* CdSeO₃ [#62]: r²SCAN+rVV10 volume 13.4 Å³ per atom; vs experimental value: volume = 13.43 Å³/atom (298 K, diffraction)
* Cu₂SiSe₃ [#9]: r²SCAN volume 20.6 Å³ per atom
* Ba2Cd6In [P-3m1]: r²SCAN+rVV10 volume 27.6 Å³ per atom
* RbBiO3 [R-3]: r²SCAN volume 18.4 Å³ per atom
* rock-salt BaS [Fm-3m]: r²SCAN volume 33.2 Å³ per atom; vs experimental value: volume = 32.58 Å³/atom (diffraction)
* black dioptase (CuSiO3) [R-3]: r²SCAN+U volume 15.6 Å³ per atom; vs experimental value: volume = 15.50 Å³/atom (diffraction)
* CaMgSi₂O₆ diopside: HSEsol volume 10.8 Å³ per atom; vs experimental value: volume = 10.98 Å³/atom (diffraction)
* HfZr3N2 [P-3m1]: r²SCAN+rVV10 volume 16.0 Å³ per atom